Calculated properties

Al3 N1 P2 in C222, #21
functional: DFT (PBEsol)
bulk modulus B: 112 GPa

Cd2 Hg2 Se3 Te1 in Pm, #6, biaxially strained by +1.5% in the (100) plane
functional: Stillinger-Weber (force field)
average volume per atom: 29.9 Å³/atom

Ag4 Ca1 P2 in Cmmm, #65
functional: PET-MAD-S 1.6 (machine-learned potential)
isotropic shear modulus μ (Hill approximation): 23.71 GPa
Young's modulus E in the Hill approximation: 64.52 GPa
isotropic Poisson ratio (VRH): 0.360
vL (polycrystal): 3.984 km/s
aggregate shear-wave velocity VS: 1.861 km/s
Debye temperature derived from elastic moduli: 235.9 K

Ca1 Ge4 Mn4 Sr1 in Cmmm, #65
functional: hybrid DFT (HSE06)
net magnetization: 1.68 μ_B/atom

sphalerite-type CdSe
functional: PBEsol on HSE06 bands + SOC
mean mobility of electrons over crystal directions at 300 K: 755.3 cm²/Vs
mean μe in the strained plane at 300 K: 755.3 cm²/Vs
electron mobility perpendicular to the strained plane at 300 K: 755.3 cm²/Vs
orientation-averaged mobility of holes at 300 K: 47.43 cm²/Vs
average hole drift mobility in the plane of strain at 300 K: 47.43 cm²/Vs
hole mobility μh normal to the plane of strain at 300 K: 47.43 cm²/Vs
measured: electron mobility = 500 cm²/(V s) (β, single crystal, 300 K, largest measured, nearly pure), hole mobility = 10 cm²/(V s) (zincblende, intrinsic)

Hf3Al2B4 in R32
functional: PET-OMAD-S (machine-learned potential)
frequency of the lowest Γ-point optical mode (negative values denote imaginary frequencies): 109.2 cm⁻¹

AgNaSn2Br6 in R3
functional: DFT (r2SCAN)
average volume per atom: 33.6 Å³/atom

ordered Hf0.5Zr0.5S2 in C2/c, #15
functional: r²SCAN+rVV10
remark: without LO-TO splitting
highest optical phonon frequency at Γ: 332 cm⁻¹

As2 Ga3 In1 P2 in Pm, #6, cell parameters taken from InGa3P2Sb2
functional: DFT (PBEsol)
remark: without LO-TO splitting
highest optical phonon frequency at Γ: 295 cm⁻¹

BaSrCoPdN in Imma
functional: DFT (LDA)
remark: doubtful: it includes the strain energy of another functional's geometry
formation energy per atom: -0.58 eV/atom

Ir7 Ti1 in Fm-3m, #225, biaxially strained by -2% in the (001) plane
functional: DFT (r2SCAN)
mass density: 20.83 g cm⁻³
average nearest-neighbour interatomic distance: 2.665 Å
min. Ir–1NN distance: 2.665 Å
first-shell Ir bond distance (max.): 2.715 Å
strain component in the direction normal to (001): 1.626 %

KSnH in P21/m
functional: PET-MAD-S 1.6 (machine-learned potential)
bulk modulus B: 16 GPa

Cu1 In3 N2 S2 in P-4m2, #115
functional: DFT (PBEsol)
bulk modulus B: 102 GPa

As2 S1 Sc3 in P-3m1, #164
functional: MACE-MPA-0 (machine-learned potential)
isotropic shear modulus μ (Hill approximation): 60.22 GPa
Young's modulus E in the Hill approximation: 145.8 GPa
elastic stiffness coefficient c11: 159.4 GPa
elastic stiffness coefficient c12: 42.31 GPa
elastic stiffness coefficient c13: 52.49 GPa
elastic stiffness coefficient c33: 143.4 GPa

Al3 As6 In4 P1 in R3m, #160
functional: DFT (r2SCAN)
CBM effective mass: 0.07 m0

Ge2STeSe2 in Cm, on the lattice of Si2STeSe2
functional: DD-RSH-CAM
calculated Eg (direct): 1.959 eV

ZrNbN2 in Pmma
functional: DFT (r2SCAN)
mass density: 7.773 g cm⁻³
average nearest-neighbour interatomic distance: 2.249 Å
unit-cell parameter a: 5.529 Å
lattice constant b: 3.075 Å
c: 5.331 Å
average distance from the Nb site to its 6 nearest neighbors: 2.251 Å

InGa3As4 in P3m1
functional: DFT (r2SCAN)
formation energy per atom: -0.40 eV/atom

B6 Hf2 Mg1 in P6/mmm, #191
functional: PET-MAD-S 1.6 (machine-learned potential)
bulk modulus B: 169 GPa

α-Si3N4, biaxially strained by +1.5% in the (11-20) plane
functional: PET-OMat-S (machine-learned potential)
average volume per atom: 10.9 Å³/atom
measured: unstrained Si3N4 (P31c): volume = 10.49 Å³/atom (diffraction)

Mo3 S5 Te1 in P3m1, #156
functional: GFN1-xTB (tight binding)
remark: doubtful: it relaxed to a cell whose proportions differ from the given one's by over 8%
bulk modulus B: 52 GPa

As1 Te1 Zn1 in Pmn21, #31
functional: r²SCAN+rVV10
electronic DOS in a window of about ±0.2 eV centered on the Fermi energy: 0.377 states/eV per atom

wurtzite InSb, sheared by +5.4% between the [1-100] and [0001] axes
functional: DFT (r2SCAN)
energy relative to the unstrained structure: 5.614 meV atom⁻¹
shear stress: 0.954 GPa

Co1 Ga5 Zr1 in P4/mmm, #123
functional: HSE03
calculated energy band gap: 0.00 eV